Calculated properties

At the r2SCAN level, TiTa2Mo6 (P-31m) shows an intrinsic resistivity at 300 K of 8 uOhm cm.

At the PBEsol level, PtSi2Y3Zn3 (No. 189) shows an intrinsic resistivity at 300 K of 43 uOhm cm.

At the PBEsol level, Mg3Rh2Au (Cmmm) shows an intrinsic resistivity at 300 K of 5 uOhm cm.

At the PBEsol level, GaTi3 (No. 63) (on the lattice of Ti3Si) shows an intrinsic resistivity at 300 K of 52 uOhm cm.

At the r2SCAN level, face-centered cubic Ag (+0.8% uniaxial strain along [111]) shows an intrinsic resistivity at 300 K of 2 uOhm cm. In the lab, unstrained Ag (Fm-3m) shows a resistivity of 1.6 μΩ cm (bulk).

According to r2SCAN, SrLaPd2 (P4/mmm) has an intrinsic resistivity at 300 K of 18 uOhm cm.

At the PBEsol level, BaRhGa3 (I4mm) shows an intrinsic resistivity at 300 K of 33 uOhm cm.

According to PBEsol, BaGaGeZn2 (No. 107) has an intrinsic resistivity at 300 K of 25 uOhm cm.

According to r2SCAN, MoNbW (No. 74) (remark: doubtful) has an intrinsic resistivity at 300 K of 94 uOhm cm.

At the r2SCAN level, TaTi3Zn2 (No. 164) (on the lattice of Ti3TaSn2) (remark: doubtful) shows an intrinsic resistivity at 300 K of 227 uOhm cm.

At the r2SCAN level, BCu6Mg2 (No. 225) shows an intrinsic resistivity at 300 K of 27 uOhm cm.

According to r2SCAN, CGeV2 MAX phase (at 9 GPa) has an intrinsic resistivity at 300 K of 24 uOhm cm. Experimentally, CGeV2 (P63/mmc) at ambient pressure has a resistivity of 36 μΩ cm (300 K).

According to PBEsol, AlMo3Nb3Ta (No. 146) has an intrinsic resistivity at 300 K of 45 uOhm cm.

At the PBEsol level, N3TaTi2 (No. 71) shows an intrinsic resistivity at 300 K of 23 uOhm cm.

At the PBEsol level, As2NbSi2Zr (No. 99) (on the lattice of TiNbSi2As2) shows an intrinsic resistivity at 300 K of 18 uOhm cm.

At the PBEsol level, Au2AgZn (P4/mmm) shows an intrinsic resistivity at 300 K of 5 uOhm cm.

At the r2SCAN level, CNbSiZr (No. 187) shows an intrinsic resistivity at 300 K of 47 uOhm cm.

According to PBEsol, LaScRhSi2 (I-4m2) has an intrinsic resistivity at 300 K of 60 uOhm cm.

At the r2SCAN level, ordered Nb0.5Ta0.5 (No. 65) shows an intrinsic resistivity at 300 K of 18 uOhm cm. When Nb0.5Ta0.5 (alloy, Im-3m) is measured, the resistivity is 16.66 μΩ cm (300 K, drawn wire).

According to PBEsol, LaIrRh (Imma) has an intrinsic resistivity at 300 K of 40 uOhm cm.

At the r2SCAN level, PtNiSi (P3m1) (+3.6% uniaxial strain along [1-100]) shows an intrinsic resistivity at 300 K of 11 uOhm cm. Experiment gives unstrained PtNiSi (P-62m) a resistivity of 273 μΩ cm (polycrystal, 300 K, four-probe).

At the r2SCAN level, D022 NbAl3 (I4/mmm) (remark: doubtful) shows an intrinsic resistivity at 300 K of 24 uOhm cm.

At the r2SCAN level, CN4V2W3 (No. 156) shows an intrinsic resistivity at 300 K of 28 uOhm cm.

At the PBEsol level, Ga2NbZr3 (No. 42) shows an intrinsic resistivity at 300 K of 39 uOhm cm.

According to PBEsol, Ge2LaNiZn (No. 119) has an intrinsic resistivity at 300 K of 24 uOhm cm.

According to PBEsol, MoNiRu2 (No. 187) has an intrinsic resistivity at 300 K of 25 uOhm cm.

At the r2SCAN level, rock-salt ZrN (Fm-3m) (-1.6% biaxial strain in the (110) plane) shows an intrinsic resistivity at 300 K of 13 uOhm cm. In experiments on unstrained ZrN (Fm-3m), the resistivity is 20 μΩ cm (ceramic).

According to r2SCAN, CoAuSn2 (P-3m1) has an intrinsic resistivity at 300 K of 11 uOhm cm.

According to PBEsol, AlAuTa2 (No. 123) (remark: doubtful) has an intrinsic resistivity at 300 K of 19 uOhm cm.

At the PBEsol level, Ag2PdZr (No. 139) shows an intrinsic resistivity at 300 K of 47 uOhm cm.

At the PBEsol level, Ca2RhSi (No. 38) shows an intrinsic resistivity at 300 K of 33 uOhm cm.

At the PBEsol level, Au5Cu (No. 189) shows an intrinsic resistivity at 300 K of 4 uOhm cm.